DFT results

1. monoclinic HfGe2Si3N8 in Cm: HSE06@PBE calculated E_gap 2.87 eV
2. rhombohedral magnesium metagermanate in R32, under biaxial strain of +1.2% in the (0001) plane: SCAN calculated E_gap 3.40 eV [experimental value: unstrained MgGeO3 (Pbca): optical gap 5.68 eV (polycrystal, 295 K, diffuse reflectance)]
3. tetragonal K4SrSe2F2 in P4/mmm, uniaxial ε_[001] = +2.4%, ε⊥ = 0: PBE+D3(BJ) calculated E_gap 1.26 eV
4. monoclinic YScSi2O7 in C2, under biaxial strain of +3% in the (010) plane: PBE calculated E_gap 4.58 eV
5. orthorhombic SnSi2O6 in C222: HSE06@PBE calculated E_gap 5.15 eV
6. triclinic Hf2ZrSi3O12 in P1: HSE03 calculated E_gap 6.15 eV
7. orthorhombic palladium nickel germanide (PdNiGe2) in Pmn21, applied [100]–[001] shear of +3.6%: PBE calculated E_gap 0.00 eV
8. monoclinic GeSiAs2Cl2 in C2: GLLB-SC calculated E_gap 1.74 eV
9. YInAlN3 in P4mm: revPBE (remark: doubtful: so small a gap may close between the k-points) calculated E_gap 0.10 eV
10. Na2HgO2 in I4/mmm: GW (G₀W₀@PBEsol) calculated E_gap 3.46 eV
11. monoclinic YInGa4Al2N8 in Pm, uniaxial ε_[100] = +2.4%, ε⊥ = 0: PBE calculated E_gap 1.38 eV
12. orthorhombic barium cadmium sulfide (BaCd2S3) in Cmmm: RPBE calculated E_gap 0.22 eV